First-principles data

We ran GGA-PBEsol on MgScSe2I [I-4m2] (at 3 GPa) and found that its volume is 27.1 A^3/atom.
When Co4GeSi3 [R3] is calculated with GFN1-xTB (tight binding), the volume is 11.6 A^3/atom.
We ran vdW-DF2 on HfS2 [P63/mmc] and found that its volume is 24.3 A^3/atom.
When Ta3NbTi2C6 [Pm] is calculated with GGA-PBE, the volume is 10.9 A^3/atom.
We ran GGA-PBE on HfN [P63/mmc] (+2.4% uniaxial strain along [0001]) and found that its volume is 11.9 A^3/atom. When unstrained HfN (Fm-3m) is measured, the volume is 11.53 Å³/atom (diffraction).
When Rh5Ga2As [Pbam] is calculated with MACE-MPA-0 (machine-learned potential), the volume is 14.3 A^3/atom.
We ran MACE-MPA-0 (machine-learned potential) on LaTi3Si4 [Pm] and found that its volume is 17.7 A^3/atom.
We ran rigid-ion Morse (force field) on Ba2ZrTiO6 [P4/mmm] (+1% biaxial strain in the (001) plane) and found that its volume is 13.9 A^3/atom.
We ran DFT-LDA on Mg2VO4 [Fd-3m] (no spin) and found that its volume is 10.0 A^3/atom.
When TiSiGe [C2/m] (+2.4% biaxial strain in the (001) plane) is calculated with GGA-PBEsol, the volume is 15.4 A^3/atom.
We ran GGA-PBE on Pb3Sn2S2Se3 [R-3m] (+3% biaxial strain in the (10-10) plane) and found that its volume is 28.9 A^3/atom.
When Na2TaNbO6 [P4/m] (+3% biaxial strain in the (001) plane) is calculated with GGA-PBE, the volume is 12.9 A^3/atom.
We ran CHGNet 0.3.0 (machine-learned potential) on CuAl4 [C2/m] (at 10 GPa) and found that its volume is 14.1 A^3/atom.
When HfVO4 [P-4m2] (at 3 GPa) is calculated with GGA-PBE, the volume is 10.2 A^3/atom.
We ran r²SCAN on TaTi3Si4 [Pmmm] and found that its volume is 14.8 A^3/atom.
We ran bond-order (force field) on Cd3SeTe2 [Imm2] (+0.75% biaxial strain in the (010) plane) and found that its volume is 32.0 A^3/atom.
We ran PBEsol+D3 on NaLiMg2F6 [Amm2] (-1% biaxial strain in the (100) plane) and found that its volume is 10.2 A^3/atom.
When GeSnSTe [P4/mmm] is calculated with GGA-PBE, the volume is 26.5 A^3/atom.
We ran PET-OMat-S (machine-learned potential) on Pb2ZrNbO6 [P4/mmm] (at 9 GPa) and found that its volume is 13.6 A^3/atom.
We ran GGA-PBEsol on SnSiO4 [Cmmm] (+1.6% biaxial strain in the (001) plane) and found that its volume is 10.2 A^3/atom.
When MnP-type NiSi [Pnma] is calculated with GGA-PBEsol, the volume is 11.8 A^3/atom. Experiment gives it a volume of 12.09 Å³/atom (diffraction).
We ran GGA-PBE on Ag4VO4 [I-4] and found that its volume is 15.5 A^3/atom.
We ran GGA-PBEsol on PbGe [P63mc] (+0.75% biaxial strain in the (11-20) plane) and found that its volume is 31.7 A^3/atom.
We ran GGA-PBE on VW2SiGe5 [Cm] and found that its volume is 15.1 A^3/atom.